Simulation summary

According to LDA, Rb2Li2Cd2SeS3 (C2) (remark: doubtful: it includes the strain energy of another functional's geometry) has a ΔEf of -1.11 eV/atom.
At the MS1 level, ScAlSb2S6 (No. 160) (remark: doubtful: it includes the strain energy of another functional's geometry) shows a ΔEf of -0.82 eV/atom.
According to SevenNet-l3i5 (machine-learned potential), ScTiAg2 (No. 51) (remark: doubtful: it relaxed to a cell whose proportions differ from the given one's by over 8%) has a ΔEf of -0.08 eV/atom.
According to optB86b-vdW, Ti2TaNbGe2 (No. 115) has a ΔEf of -0.47 eV/atom.
According to GGA-PBEsol, CdCu2ZnO4 (No. 111) has a ΔEf of -0.79 eV/atom.
At the r²SCAN+rVV10 level, La2Co2O3S2 (No. 139) (remark: not the ground state) shows a ΔEf of -2.30 eV/atom.
At the rev-vdW-DF2 level, Nb2AuB2 (No. 65) (remark: doubtful: it includes the strain energy of another functional's geometry) shows a ΔEf of -0.56 eV/atom.
According to LAK, SrAlLaIn (No. 99) has a ΔEf of -0.41 eV/atom.
According to LDA, CaIn3Pd4 (No. 229) has a ΔEf of -0.62 eV/atom.
At the GGA-PBEsol level, InSc (No. 123) shows a ΔEf of -0.50 eV/atom.
At the TM level, beta-BeO shows a ΔEf of -2.77 eV/atom. When BeO (P63mc) is measured, the formation enthalpy is -610.9 kJ/mol (298 K).
According to r²SCAN, Ca4Cd (I4/m) has a ΔEf of -0.14 eV/atom.
According to r²SCAN+rVV10, MnFeNi10 (No. 12) has a ΔEf of -0.11 eV/atom.
According to r²SCAN, LaAgMgCd4 (No. 123) has a ΔEf of -0.16 eV/atom.
At the rVV10 level, ZnThBr6 (No. 12) shows a ΔEf of -1.62 eV/atom.
At the PET-MAD-S 1.6 (machine-learned potential) level, Ag4Au2TaNbS8 (No. 115) shows a ΔEf of -0.54 eV/atom.
At the r²SCAN+SOC level, Au2CaSnS3Te (Cm) (remark: doubtful: it includes the strain energy of another functional's geometry) shows a ΔEf of -0.62 eV/atom.
At the HSE level, LiPF6 (Fm-3m) shows a ΔEf of -2.89 eV/atom. When LiPF6 (R-3) is measured, the formation enthalpy is -2296 kJ/mol (298.15 K).
At the SevenNet-l3i5 (machine-learned potential) level, Ti4InC2Se (No. 187) shows a ΔEf of -0.92 eV/atom.
According to HSE, ZrIrAgIn (No. 216) has a ΔEf of -0.45 eV/atom.
According to r²SCAN, RuCu3 (No. 221) has a ΔEf of 0.29 eV/atom.
According to LAK, ScMo2B6 (P6/mmm) has a ΔEf of -0.55 eV/atom.
According to OFR2, NaGaSSe (I212121) has a ΔEf of -0.98 eV/atom.
According to HSE, LiIrAs2O6 (No. 146) (remark: doubtful: it relaxed to a cell whose proportions differ from the given one's by over 8%) has a ΔEf of -1.17 eV/atom.